Computed values

With r²SCAN+rVV10, we obtain for RbYZnTe3 in Cmcm, orthorhombic a volume of 33.8 Å³ per atom.
Calculations on Rb2ZrO2S in Cmcm, orthorhombic with r²SCAN+rVV10 yield a volume of 22.6 Å³ per atom.
Calculations on LiCoO2 in Fd-3m with r²SCAN yield a volume of 7.9 Å³ per atom. In the lab, LiCoO2 (R-3m) shows a volume of 8.06 Å³/atom (diffraction).
Calculations on Tl3VSe4 in I-43m, cubic with r²SCAN+rVV10 yield a volume of 28.9 Å³ per atom.
Calculations on ScCo2Si2 in I4/mmm with r²SCAN yield a volume of 13.4 Å³ per atom.
With r²SCAN+U, we obtain for NaMoSbO6 in Ima2, orthorhombic a volume of 15.2 Å³ per atom.
With r²SCAN+rVV10, we obtain for Ra2ZnBi2 in Ibam, orthorhombic a volume of 39.8 Å³ per atom.
Calculations on Na2CeO3 in C2/m, monoclinic with r²SCAN+rVV10 yield a volume of 14.0 Å³ per atom.